First-principles data

At the HSE06, on the structure from r2SCAN+rVV10, of the electrons alone, at long wavelengths level, rhombohedral HfH₂Te (space group R3m, #160) shows a birefringence in HSE06 of 0.719 and a refractive index in HSE06 of 3.919.
According to HSE06, on the structure from r2SCAN+rVV10, of the electrons alone, at long wavelengths, antifluorite Rb₂O has a birefringence in HSE06 of 0.000 and a refractive index in HSE06 of 1.723.
According to HSE06, on the structure from r2SCAN+rVV10, of the electrons alone, at long wavelengths, tetragonal CuAl₃As₂Se₂ (space group P4̄m2, #115) has a birefringence in HSE06 of 0.008 and a refractive index in HSE06 of 2.681.
At the HSE06, on the structure from r2SCAN, of the electrons alone, at long wavelengths level, tetragonal TaMo₂O₆ (space group P4₂/mnm, #136) shows a birefringence in HSE06 of 0.301 and a refractive index in HSE06 of 2.968.
At the HSE06, on the structure from r2SCAN+rVV10, of the electrons alone, at long wavelengths level, tetragonal BaCu₂O₂ (space group I4₁/amd, #141) shows a birefringence in HSE06 of 0.020 and a refractive index in HSE06 of 2.187.
According to HSE06, on the structure from r2SCAN, of the electrons alone, at long wavelengths, CaAuO2 (space group C2/m) has a birefringence in HSE06 of 0.575 and a refractive index in HSE06 of 2.438.
According to HSE06, on the structure from r2SCAN, of the electrons alone, at long wavelengths, CsNb(PO4)2 (space group C2/m) has a birefringence in HSE06 of 0.105 and a refractive index in HSE06 of 1.680.
At the HSE06, on the structure from r2SCAN, of the electrons alone, at long wavelengths level, KZn2(BO3)F2 (space group R32) shows a birefringence in HSE06 of 0.068 and a refractive index in HSE06 of 1.569.
In experiments on MgWO4 (P2/c), the refractive index is 2.2027 (at 633 nm, greatest principal value, prism coupler). According to HSE06, on the structure from r2SCAN, of the electrons alone, at long wavelengths, wolframite-type MgWO₄ has a birefringence in HSE06 of 0.187 and a refractive index in HSE06 of 1.981.
According to HSE06, on the structure from r2SCAN+rVV10, of the electrons alone, at long wavelengths, orthorhombic CsSrI₃ (space group Cmcm, #63) has a birefringence in HSE06 of 0.011 and a refractive index in HSE06 of 1.784.
According to HSE06, on the structure from r2SCAN, of the electrons alone, at long wavelengths, orthorhombic SnP₄O₁₂ (space group Pbcn, #60) has a birefringence in HSE06 of 0.031 and a refractive index in HSE06 of 1.540.
According to HSE06, on the structure from r2SCAN, of the electrons alone, at long wavelengths, monoclinic Ca₃GaN₃ (space group C2/m, #12) has a birefringence in HSE06 of 0.075 and a refractive index in HSE06 of 2.319.
At the HSE06, on the structure from r2SCAN, of the electrons alone, at long wavelengths level, orthorhombic SiP₄O₁₂ (space group Pbcn, #60) shows a birefringence in HSE06 of 0.018 and a refractive index in HSE06 of 1.524.
When SnO (P4/nmm) is measured, the refractive index is 2.78 (at 589 nm). At the HSE06, on the structure from r2SCAN+rVV10, of the electrons alone, at long wavelengths level, orthorhombic SnO (space group Pca2₁, #29) shows a birefringence in HSE06 of 0.042 and a refractive index in HSE06 of 2.448.
According to HSE06, on the structure from r2SCAN, of the electrons alone, at long wavelengths, tetragonal Ba₂AgScO₄ (space group P4/mmm, #123) has a birefringence in HSE06 of 0.052 and a refractive index in HSE06 of 2.029.
According to HSE06, on the structure from r2SCAN+rVV10, of the electrons alone, at long wavelengths, orthorhombic Lu₂SnO₅ (space group Cmcm, #63) has a birefringence in HSE06 of 0.036 and a refractive index in HSE06 of 1.844.